Simulation summary

Crystal, Space group, System, experiment, Functional, Cell volume per atom [Å³ per atom]
Ti2Ag intermetallic, I4/mmm, -1.5% uniaxial strain along [110], -, EAM (force field), 17.9
TaWSSe3, P3m1, +0.75% biaxial strain in the (0001) plane, -, PBE+D3(BJ), 20.2
NiSb2 (nickel diantimonide), Pnnm, -0.8% biaxial strain in the (010) plane, unstrained NiSb2 (Pnnm): volume 20.95 Å³/atom (diffraction), r²SCAN, 20.9
ErYHgCd, F-43m, -, -, GGA-PBEsol, 24.9
Pb4Se3S, Pm-3m, -, -, GGA-PBEsol, 27.6
strontium zinc germanide (SrZn2Ge2), I4/mmm, -, -, GGA-PBE, 21.0
orthorhombic BTO, -, -, volume 12.85 Å³/atom (diffraction), GGA-PBEsol, 12.7
Pb2SSe, C2/c, -, -, PET-OMat-S (machine-learned potential), 28.5